With HSE06, we obtain for Sn3Ge4Si (R3m) a theoretical band gap of 0.00 eV. With HSE06, we obtain for monoclinic Mg₂AsI₆Br (C2/m, No. 12) a theoretical band gap of 3.21 eV. With r2SCAN+rVV10, we obtain for trigonal Mg₂CdAs₂ (P-3m1, No. 164) a theoretical band gap of 0.64 eV. Calculations on AgCu2AsSe4 (I-42m) with HSE06+D3 yield a theoretical band gap of 0.69 eV. When NaSbTe2 (alloy, Fm-3m) is measured, the band gap is 0.47 eV. With r2SCAN+rVV10, we obtain for cubic NaSbTe₂ (Fd-3m, No. 227) a theoretical band gap of 1.13 eV. Calculations on rhombohedral Sc₃Zr₃TaN₈ (R-3m, No. 166) with r2SCAN yield a theoretical band gap of 0.00 eV. Calculations on tetragonal PdCrNbO₆ (P-42₁m, No. 113) with HSE06 yield a theoretical band gap of 1.25 eV. With HSE06, we obtain for orthorhombic Zn₂BeO₃ (Imm2, No. 44) a theoretical band gap of 3.59 eV. Calculations on cubic Hf₃Ag (Pm-3m, No. 221) with r2SCAN yield a theoretical band gap of 0.00 eV. Calculations on monoclinic Zn₂Si₅O₁₂ (P2₁, No. 4) with HSE06 yield a theoretical band gap of 5.76 eV. Calculations on monoclinic Tl₃BiF₆ (P2₁/c, No. 14) with HSE06 yield a theoretical band gap of 4.19 eV. Calculations on tetragonal La₃AgIn₂Se₈ (I-42d, No. 122) with r2SCANh yield a theoretical band gap of 2.78 eV.